DFT results

AgYTe2 [R3m, rhombohedral] by HSE06+D3(BJ) → calculated energy gap 1.20 eV
GeTaSi2C3Sn [Cm, monoclinic] by DFT-HSE06 → near-Fermi-level density of states (DOS, window half-width ≈ 0.2 eV) 0.280 states/eV per atom
SrMnF6 [R-3m, rhombohedral] by PET-OMat-S (machine-learned potential) → B_0 54 GPa
SbB4P3As2 [R3m, rhombohedral], pressure: 6 GPa by DFT-HSE06 → atomic volume 14.3 Å³ per atom
K2Li2TiS4 [C222, orthorhombic] by DFT-PBEsol (remark: doubtful) → electron effective mass m* 1.59 m_0
Cu3PSe4 [P-43m, cubic], (001)-plane biaxial strain: +0.5% by SCAN → near-Fermi-level density of states (DOS, window half-width ≈ 0.2 eV) 0.310 states/eV per atom
cubic TiS2 [Fd-3m] by CHGNet 0.3.0 (machine-learned potential) (remark: without LO-TO splitting) → highest optical phonon frequency at Γ 333 cm^-1
D019 Zr3Al by DFT-PBEsol → formation energy per atom -0.30 eV atom⁻¹
bcc W, uniaxially strained by +0.75% along [110] by PET-MAD-S 1.6 (machine-learned potential) → atomic volume 16.0 Å³ per atom; vs observed: unstrained W (Im-3m): volume = 15.85 Å³/atom (diffraction)
Hf4Zr2TiCrN4 [Imm2] by DFT-PBEsol → formation energy per atom -1.20 eV atom⁻¹
FeCoNi2 [P4/mmm, tetragonal], (001)-plane biaxial strain: +2% by SCAN → near-Fermi-level density of states (DOS, window half-width ≈ 0.2 eV) 0.560 states/eV per atom, mean Fermi velocity ⟨v_F⟩ 4.246 10⁵ m/s, spin polarisation in the vicinity of the Fermi level -49.93 %, largest local magnetic moment (spin contribution) 3.029 μ_B
MgMnC2O6 [R-3, rhombohedral], (10-10)-plane biaxial strain: -0.5% by PBEsol+DMFT → largest long-lived d-shell local moment in the paramagnetic state 4.871 μ_B, largest instantaneous d-electron local moment 4.884 μ_B
VNbWP3 [R3, rhombohedral] by DFT-r2SCAN → near-Fermi-level density of states (DOS, window half-width ≈ 0.4 eV) 0.439 states/eV per atom, highest Γ-point phonon frequency of the simulation cell 445.6 cm^-1
Ti2Os [P-3m1, trigonal] by DFT-HSE06 → B_0 216 GPa
AgPS [Pnma, orthorhombic], pressure: 4.5 GPa by DFT-HSE06 → d_max from Ag to its first coordination shell 2.561 angstrom, volume change -6.586 %
InAlN2 [R3m], +1.6% biaxial strain in the (10-10) plane by DD-RSH-CAM → calculated energy gap 1.82 eV; vs observed: Al0.5In0.5N (alloy, wurtzite, P63mc): optical gap = 2.56 eV (film, sputtered on sapphire, degenerate n-type 10^20-10^21 cm-3, Burstein-Moss shifted)
AgGaP2Se4S2 [C2, monoclinic] by PET-OMat-S+D3(BJ) (machine-learned potential) → VRH shear modulus G 12.26 GPa, Hill-averaged Young's modulus 32.03 GPa, highest Γ-point phonon frequency of the simulation cell 521.9 cm^-1, mixing energy relative to AgGaP2S6 and AgGaP2Se6 in the C2 structure 2.167 meV atom⁻¹, ν (Hill average) 0.306
La2CF2 [P-3m1, trigonal] by rVV10 → formation energy per atom -2.43 eV atom⁻¹
Cd4SnGeO8 [C2/m, monoclinic], (010)-plane biaxial strain: +0.5% by DFT-HSE06 → calculated energy gap 1.83 eV
AlS [R-3m, rhombohedral] by r²SCAN+rVV10 → lowest q = 0 optical phonon frequency ν_opt (minus sign if imaginary) 92.28 cm^-1, orientation-averaged phonon thermal conductivity at 300 K 30.47 W/m·K, lattice thermal conductivity perpendicular to the c axis at 300 K 44.60 W/m·K, lattice contribution to the c-axis thermal conductivity at 300 K 2.225 W/m·K, directionally averaged lattice thermal conductivity at 300 K without isotope scattering 30.95 W/m·K
TaW3C2N2 [P3m1, trigonal] by DFT (LDA) → calculated energy gap 0.00 eV
BaSrPtO3 [C2/m, monoclinic] by DFT-PBEsol → atomic volume 16.0 Å³ per atom
Sc2AlF9 [P-3m1, trigonal], -2.4% equibiaxial strain in (0001), other strain components zero by DFT-r2SCAN → lowest q = 0 optical phonon frequency ν_opt (minus sign if imaginary) -67.74 cm^-1, mean electronic dielectric constant ε_∞ 2.058, n_∞ (orientational average) 1.435, birefringence n_∥ − n_⊥ relative to the optic axis 0.010
Nb3Rh2Pt [P4/mmm, tetragonal] by DFT-HSE06 → B_0 250 GPa